Compound; Symmetry; System; Theory; Remark; Result; measured
awaruite (FeNi₃); -; (111) slab, 4.0 Å film; GGA-PBEsol; -; work function 5.13 eV; -
α-Zr; P6₃/mmc; (10-11) slab, 9.9 Å film; MEAM (force field); -; surface energy 2.41 J/m2; Zr (α (hcp), P63/mmc): mean surface energy 1.9 J/m²
SnGeSeTe; R3m; (11-20) surface, 6.4 Å film; HSE06; -; ionization energy 5.06 eV; -
MoSSe; P6₃mc; -; LDA; -; hole mass (harmonic mean over directions) 0.773 m_e; -
ordered Sn₀.₂₅Si₀.₂₅Ge₀.₅; R3m; Si-site Al (Al_{Si}), 1 in 7; GGA-PBE; -; density of states within about 0.4 eV of the Fermi level 0.128 states/eV per atom; -
delta′-Ti₂N; -; N-site P (P_{N}), 1 in 10; GGA-PBE; -; "lattice constant a 4.211 Å; lattice constant c 8.947 Å; mean distance from the doped site to its 6 nearest neighbours 2.272 Å; change in volume per atom 3.998 %"; -
Ge2BiGaTe5; P3m1; -; rev-vdW-DF2; -; density of states within about 0.4 eV of the Fermi level 0.376 states/eV per atom; -
monoclinic GaAlO₃; -; (100) slab, 17.9 Å film; HSE06@PBE; -; computed smallest direct gap 4.898 eV; GaAlO3 (alloy, R-3c): band gap 6.45 eV (film, XPS energy-loss onset)
ordered Hf₀.₅Zr₀.₂₅Ti₁.₂₅N; Amm2; -; GGA-PBE; doubtful: it includes the strain energy of another functional's geometry; formation energy -1.29 eV/atom; -
GaAl₂SbAs₂; I-4m2; (100) slab, 4.2 Å film; r²SCAN; -; electron affinity 3.79 eV; -
CoNiSi₄; P4/mmm; (101) slab, 12.3 Å film; GGA-PBEsol; -; work function 4.94 eV; -
CeNi₂GaAs; I4mm; (100) slab, 4.1 Å film; GGA-PBEsol; -; "mean distance to the nearest neighbour 2.365 Å; distance between the film's outermost nuclei 3.141 Å; shortest distance between two atoms 2.336 Å"; -
Hg₃Zn₂CdS₃Se₃; P31m; -; GGA-PBEsol; -; volume 24.7 Å³/atom; -
NbW3Se8; Pmm2; neutral Se vacancy (site 1 of 4), 24-atom cell, from the pure elements; r2SCAN+rVV10; -; formation energy 3.52 eV; -
AlP; R-3m; -; GGA-PBE; -; volume 21.5 Å³/atom; -
FePd; R-3m; (11-20) slab, 5.3 Å film; EAM (force field); -; surface energy 1.82 J/m2; -